Simulation summary

- zinc-blende GaAs in F-43m: r²SCAN volume per atom 22.8 Å³/atom; vs measured: volume = 22.59 Å³/atom (diffraction)
- Sn3SeS2 in C2/m: N12 volume per atom 24.9 Å³/atom
- BeCdSi2As4 in I-4, -1.5% uniaxial strain along [001]: r²SCAN volume per atom 21.3 Å³/atom
- InSc2CuN in P4/mmm: r²SCAN volume per atom 16.1 Å³/atom
- BaCa3Te4 in P4/mmm: MACE-MPA-0 (machine-learned potential) volume per atom 36.2 Å³/atom
- TaW5Li4 in Cmmm: r²SCAN+D3(BJ) volume per atom 15.5 Å³/atom
- BiNa2Cs in Pmmn, at 6 GPa: r²SCAN volume per atom 27.7 Å³/atom
- Ti3ZrHf2N6 in C2/m, -1.6% [100] uniaxial strain: PBEsol volume per atom 10.4 Å³/atom
- GaAlIn2Se6 in P1: r²SCAN volume per atom 27.7 Å³/atom
- Na3H2F in P-3m1: vdW-DF-cx volume per atom 13.9 Å³/atom
- Al4Ti5La in P4/mmm: PET-OMat-S (machine-learned potential) volume per atom 18.1 Å³/atom
- PtCoSi4 in R-3m: PET-OMat-S (machine-learned potential) volume per atom 14.5 Å³/atom
- MgHfNi2 in Cmmm: HSE06 volume per atom 15.4 Å³/atom
- ZnZr4Mg in P4/mmm: vdW-DF2 (remark: doubtful: it relaxed to a cell whose proportions differ from the given one's by over 8%) volume per atom 22.9 Å³/atom
- CoZnTi4N2 in Amm2: PBEsol volume per atom 11.7 Å³/atom
- GaAl2P3 in P3m1: PET-OMAD-S+D3(BJ) (machine-learned potential) volume per atom 19.8 Å³/atom
- Mg4TeSe3 in Pm-3m: PBEsol volume per atom 21.7 Å³/atom
- rhombohedral potassium niobate, +1.5% [11-20] uniaxial strain: PBEsol volume per atom 12.9 Å³/atom; vs measured: unstrained KNbO3 (P4mm): volume = 12.98 Å³/atom (diffraction)
- B3 beryllium selenide: CAM-B3LYP volume per atom 17.0 Å³/atom
- VIr3Al2 in P4/mmm: r²SCAN+D3(BJ)-ATM volume per atom 13.4 Å³/atom
- Ba2SeH2 in I4/mmm: SCAN volume per atom 24.4 Å³/atom
- Ti2ZnSn in I-4m2: HSE06 volume per atom 17.4 Å³/atom
- VZn2AcN4 in I-42m, -1% [001] uniaxial strain: PBEsol volume per atom 12.9 Å³/atom
- Al3Ti2 in P4/m: LDA volume per atom 15.2 Å³/atom
- Ir5Ta in P2/m: PBEsol volume per atom 14.5 Å³/atom
- PtPdH6 in R-3, biaxial ε∥ = -0.8%, (10-10) plane: LDA volume per atom 7.6 Å³/atom
- CdMg2Te3 in Cc: PET-OMat-S (machine-learned potential) volume per atom 35.1 Å³/atom
- Mo in Fddd: TM volume per atom 15.9 Å³/atom; vs measured: Mo (Im-3m): volume = 15.58 Å³/atom (diffraction)
- Mg2BrI3 in Pm, -1.5% [010] uniaxial strain: rVV10 volume per atom 32.8 Å³/atom
- ScSI in R-3m: rev-vdW-DF2 volume per atom 27.3 Å³/atom
- Bi2Sc3 in R-3m: PET-OMat-S (machine-learned potential) volume per atom 27.2 Å³/atom
- Pd2Mg in Fd-3m: MS0 volume per atom 16.5 Å³/atom